{"compound": "KNa2Sb", "space_group": "Fm-3m", "method": "HSEsol", "E_form [eV/atom]": -0.5}
{"compound": "Sr3Lu2O5Br2", "space_group": "I4/mmm", "method": "PBE", "E_form [eV/atom]": -2.9}
{"compound": "NaY3SiS7", "space_group": "P6_3", "method": "r2SCANh", "E_form [eV/atom]": -1.9}
{"compound": "Cd(OH)2 (cadmium hydroxide)", "space_group": "Cmc2_1", "method": "r2SCAN+D3", "E_form [eV/atom]": -1.1, "experiment": "Cd(OH)2 (hexagonal, P-3m1): formation enthalpy = -561 kJ/mol (298 K)"}
{"compound": "Ba2ThMoO6", "space_group": "I4/m", "method": "r²SCAN", "E_form [eV/atom]": -3.1}
{"compound": "PbGaB2O5F", "space_group": "Pmn2_1", "method": "PBE", "E_form [eV/atom]": -2.1}
{"compound": "NaInSi2O6", "space_group": "C2/c", "method": "HSE06", "E_form [eV/atom]": -2.5}
{"compound": "La2IrSi", "space_group": "Pmn2_1", "method": "r²SCAN", "E_form [eV/atom]": -0.8}
{"compound": "Na2AuAs", "space_group": "Cmcm", "method": "HSE06", "E_form [eV/atom]": -0.5}
{"compound": "UCrC2", "space_group": "Pnma", "method": "r²SCAN", "E_form [eV/atom]": -0.2}
{"compound": "Y5Sb3", "space_group": "P6_3/mcm", "method": "PBE", "E_form [eV/atom]": -1.0, "experiment": "formation enthalpy = -888.4 kJ/mol, or -1.151 eV/atom (powder, high-temperature direct synthesis calorimetry)"}
{"compound": "(C2H8N)2(Br2)Br2", "space_group": "Pbam", "method": "revPBE+D3", "E_form [eV/atom]": -0.3}
{"compound": "NaB2AsO6", "space_group": "P43212", "method": "r²SCAN", "E_form [eV/atom]": -2.0}
{"compound": "Th2AsH3", "space_group": "P-3m1", "method": "r²SCAN", "E_form [eV/atom]": -0.8}
{"compound": "PbTh2O4F2", "space_group": "P-3m1", "method": "r²SCAN", "E_form [eV/atom]": -3.6}
{"compound": "Rb2HfTe3", "space_group": "Cmc2_1", "method": "PBE", "E_form [eV/atom]": -1.0}
{"compound": "GdNiCu2", "space_group": "R-3m", "method": "PBE", "E_form [eV/atom]": -0.2}
{"compound": "Fe2O3", "space_group": "Cmce", "method": "r2SCAN+U", "E_form [eV/atom]": -1.6, "experiment": "Fe2O3 (R-3c): formation enthalpy = -197.5 kcal/mol"}
{"compound": "BaFeO3", "space_group": "R3m", "method": "PBE+U", "E_form [eV/atom]": -2.2}
{"compound": "CsPaSe3", "space_group": "Cmcm", "method": "r2SCAN+rVV10", "E_form [eV/atom]": -1.6}
{"compound": "Ce2Ni21B6", "space_group": "Fm-3m", "method": "r²SCAN", "E_form [eV/atom]": -0.3}
{"compound": "CdInGaTe4", "space_group": "I-4", "method": "r2SCAN+rVV10", "E_form [eV/atom]": -0.5}
{"compound": "K2Pd3Se4", "space_group": "Fmmm", "method": "r²SCAN", "E_form [eV/atom]": -0.8}
{"compound": "ScTi2Se4", "space_group": "Cmmm", "method": "r²SCAN", "E_form [eV/atom]": -1.5}